First-principles data

Task: estimate the PBE+U result for Ag$_{3}$Fe$_{2}$MnO$_{6}$ in No. 164.
Answer: magnetic moment per atom 0.0 Bohr magnetons per atom

Q: What does vdW-DF give for ZrSnS3Se in P3m1 (+0.75% uniaxial strain along [1-100]) (remark: doubtful)?
A: The conduction-band effective mass is 0.46 m₀.

Task: estimate the PET-MAD-S 1.6 (machine-learned potential) result for B27 SiTi (+0.75% uniaxial strain along [001]).
Answer: cell volume per atom 15 Å³ per atom

Task: estimate the PBE result for SnGeO4 in Cmmm.
Answer: computed E$_{g}$ (direct) 0.628 eV

Task: estimate the MACE-MPA-0 (machine-learned potential) result for O$_{7}$ScSi$_{2}$Y in No. 12 (C2 order with 67% unlike pairs).
Answer: compression modulus 140 GPa

Q: What does LDA give for C$_{3}$Ge$_{2}$Si$_{4}$Sn in No. 160 (at 4 GPa)?
A: The near-Fermi-level density of states (DOS, window half-width ≈ 0.2 eV) is 0.133 states/eV per atom.

Task: estimate the LDA result for FeNi$_{2}$ in No. 69.
Answer: near-Fermi-level density of states (DOS, window half-width ≈ 0.4 eV) 0.994 states/eV per atom, spin polarization ratio near the Fermi energy -58.39 % and maximum local spin moment 2.784 μ_B

Q: What does MACE-MPA-0+D3(BJ) (machine-learned potential) give for HLiO in No. 63?
A: The ΔH$_{f}$ is -1.7 eV/atom.
When HLiO (tetragonal, P4/nmm) is measured, the formation enthalpy is -487.2 kJ/mol (298 K).

Task: estimate the HSE06 result for O$_{4}$SiTi in No. 3 (-0.5% biaxial strain in the (001) plane).
Answer: computed bandgap 5.8 eV

Task: estimate the PBEsol result for cubic perovskite YAlO3 in Pm-3m (at 15 GPa).
Answer: cell volume per atom 9 Å³ per atom
Measurements on YAlO3 (P63/mmc) at ambient pressure find a volume of 12.34 Å³/atom (diffraction).

Task: estimate the PBE result for Pb5Si3C4 in Pm.
Answer: mass density 6.971 g/cc, mean nearest-neighbour distance 2.084 angstrom, unit-cell edge length a 6.616 angstrom, length of lattice vector b 3.849 angstrom, unit-cell parameter c 10.99 angstrom and conventional-cell β 95.90 °

Task: estimate the MEAM (force field) result for rock-salt NbC in Fm-3m (+0.8% biaxial strain in the (001) plane).
Answer: lowest zone-center optical phonon frequency (negative if imaginary) 518.4 cm^-1

Task: estimate the PBE+D3(BJ) result for WMoS2Se2 in P-6m2 (-2% uniaxial strain along [1-100]).
Answer: computed E$_{g}$ (direct) 1.266 eV
When WMoS2Se2 (alloy, P63/mmc) is measured, the optical gap is 1.74 eV (nanostructure, UV-Vis absorbance).

Q: What does optB88-vdW give for ClK?
A: The cell volume per atom is 30 Å³ per atom.
In experiments on it, the volume is 31.15 Å³/atom (diffraction).

Q: What does LDA give for 2H-Se$_{2}$W (at 4 GPa) (remark: without LO-TO splitting)?
A: The highest optical phonon frequency at Γ is 314 cm^-1.
As measured, Se2W (P63/mmc) at ambient pressure has a highest zone-centre phonon of 310 cm⁻¹ (resonant Raman scattering).

Task: estimate the MACE-MPA-0 (machine-learned potential) result for BiCuO$_{2}$ in No. 156.
Answer: lowest zone-center optical phonon frequency (negative if imaginary) -97.41 cm^-1

Task: estimate the PBE result for Pb$_{3}$Se$_{2}$Sn$_{2}$Te$_{3}$ in No. 107 (-3% uniaxial strain along [110]).
Answer: unit-cell edge length a 4.440 angstrom, unit-cell parameter c 32.44 angstrom, mass density 7.275 g/cc, mean nearest-neighbour distance 3.015 angstrom, minimum distance from Sn to its nearest neighbors 3.026 angstrom and d$_{max}$ from Sn to its first coordination shell 3.444 angstrom

Q: What does PET-OMAD-S (machine-learned potential) give for Zr3Ga2 in P4/mbm (+0.75% biaxial strain in the (001) plane)?
A: The cell volume per atom is 20 Å³ per atom.
When unstrained Zr3Ga2 (P4/mbm) is measured, the volume is 19.94 Å³/atom (diffraction).

Q: What does PET-OMat-S (machine-learned potential) give for Ge$_{4}$Pd$_{3}$Pt in No. 6 (remark: without LO-TO splitting)?
A: The highest optical phonon frequency at Γ is 229 cm^-1.

Q: What does PBE give for C$_{2}$SiTi in No. 156?
A: The mass density is 3.495 g/cc, the mean nearest-neighbour distance is 1.944 angstrom, the unit-cell edge length a is 3.216 angstrom, the unit-cell parameter c is 10.60 angstrom and the average distance from the Ti site to its 4 nearest neighbors is 2.019 angstrom.

Task: estimate the CHGNet 0.3.0 (machine-learned potential) result for BaMn2As2 in I4/mmm.
Answer: cell volume per atom 22 Å³ per atom

Task: estimate the PBEsol result for MnNiPdPt in No. 47.
Answer: near-Fermi-level density of states (DOS, window half-width ≈ 0.2 eV) 0.953 states/eV per atom, avg. Fermi velocity v$_{F}$ 3.166 10⁵ m/s, spin polarization ratio near the Fermi energy 7.82 % and maximum local spin moment 3.493 μ_B

Task: estimate the r²SCAN result for Ta2NbWC4 in R3m (+3% shear strain between [1-100] and [11-20]).
Answer: computed bandgap 0.0 eV

Q: What does PBEsol give for Cs2CuAsBr6 in P4/mmm?
A: The unit-cell edge length a is 5.251 angstrom, the unit-cell parameter c is 10.76 angstrom, the mass density is 4.946 g/cc, the mean nearest-neighbour distance is 2.832 angstrom, the minimum distance from As to its nearest neighbors is 2.625 angstrom and the d$_{max}$ from As to its first coordination shell is 2.652 angstrom.